According to DFT (PBEsol), Na4Si3Ge (space group Pmm2) (-0.5% biaxial strain in the (010) plane) has a D(E) averaged from about 0.2 eV below to about 0.2 eV above E_F of 0.262 states/eV per atom, an energy relative to the unstrained structure of 0.289 meV per atom and a direction-averaged in-plane stress σ_ip (positive for tension) of -0.426 GPa.
According to MS-B86bl, Nb7Mo (space group P4/mmm) has a D(E) averaged from about 0.2 eV below to about 0.2 eV above E_F of 1.293 states/eV per atom.
At the rMS-RPBEl level, CdGa2Ir2 (space group P4/mbm, #127) (on the lattice of MgIr2Ga2) shows a D(E) averaged from about 0.2 eV below to about 0.2 eV above E_F of 0.251 states/eV per atom.
According to rev-vdW-DF2, MoTa2Te6 (space group P-6m2, #187) has a D(E) averaged from about 0.2 eV below to about 0.2 eV above E_F of 0.648 states/eV per atom.
According to WC, D019 Fe3Ga has a D(E) averaged from about 0.2 eV below to about 0.2 eV above E_F of 0.807 states/eV per atom, a spin polarisation of the electronic states near the Fermi level of 19.49 % and a largest on-site spin moment of 2.122 μ_B. As measured, Fe3Ga (Fm-3m) has an ordered moment of 1.5 μB (for Fe, 298 K, site A).
According to WC, Fe3Ge (space group Fm-3m) (+1.5% uniaxial strain along [111]) has a D(E) averaged from about 0.2 eV below to about 0.2 eV above E_F of 0.750 states/eV per atom, an avg. Fermi velocity v_F of 2.858 10⁵ m/s, a spin polarisation of the electronic states near the Fermi level of -21.77 %, a largest on-site spin moment of 2.560 μ_B, an energy relative to the unstrained structure of 2.608 meV per atom and an applied uniaxial stress (σ > 0 for tension) of 4.866 GPa. When unstrained Fe3Ge (Pm-3m) is measured, the ordered moment is 2.2 μB (for Fe, magnetization and Mossbauer spectroscopy).
At the DFT (PBEsol) level, NiPd2CuSn4 (space group C2/m) (-2.4% uniaxial strain along [001]) shows a D(E) averaged from about 0.2 eV below to about 0.2 eV above E_F of 0.468 states/eV per atom, an energy relative to the unstrained structure of 2.263 meV per atom and an applied uniaxial stress (σ > 0 for tension) of -1.546 GPa.
According to TASK, Sc6O (space group P-31m) has a D(E) averaged from about 0.2 eV below to about 0.2 eV above E_F of 1.310 states/eV per atom.